TPSS gives Pt2Nb (space group I4/mmm) an electronic DOS in a window of about ±0.2 eV centered on the Fermi energy of 0.489 states/eV per atom and a mean Fermi velocity ⟨vF⟩ of 4.573 10⁵ m/s.
rVV10 gives PtSnS2Te2 (space group P3m1) (-1% biaxial strain parallel to (0001)) (remark: doubtful: it relaxed to a cell whose proportions differ from the given one's by over 8%) an electronic DOS in a window of about ±0.2 eV centered on the Fermi energy of 0.408 states/eV per atom, a strain energy of 1.227 meV atom⁻¹ and a mean in-plane stress (negative in compression) of -0.772 GPa.
SCAN predicts that Mg2Sb2S4BrCl (space group Cm) has a volume per atom of 23.0 A^3/atom.
MACE-MPA-0+D3(BJ) (machine-learned potential) predicts that Ge2BiSbSe6 (space group R3) has a volume per atom of 27.1 A^3/atom.
LDA+SOC gives PbGeTe4 (space group I422) (remark: doubtful: it includes the strain energy of another functional's geometry) a ΔHf of 0.01 eV/atom.
In experiments on unstrained Sr2Cr3As2O2 (I4/mmm), the ordered moment is 3.34 μB (for Cr, neutron powder diffraction). r2SCAN predicts that Sr2Cr3As2O2 (space group I-4m2) (-3% biaxial strain in the (001) plane, other dimensions held) has an electronic DOS in a window of about ±0.2 eV centered on the Fermi energy of 0.340 states/eV per atom, a near-EF spin polarization of 26.01 %, a maximum spin magnetic moment on a single atom of 3.188 Bohr magnetons, a strain energy of 25.51 meV atom⁻¹ and a mean in-plane stress (negative in compression) of -8.618 GPa.
SOGGA gives ZnMg2Cu3Ir6 (space group Cmm2) an electronic DOS in a window of about ±0.4 eV centered on the Fermi energy of 0.714 states/eV per atom and an enthalpy of mixing ΔH_mix from the P4mm end members Ir2CuZn and Ir2CuMg of -7.734 meV atom⁻¹.
SevenNet-0 (machine-learned potential) gives NbK2RbO4 (space group I-42m) a volume per atom of 22.9 A^3/atom.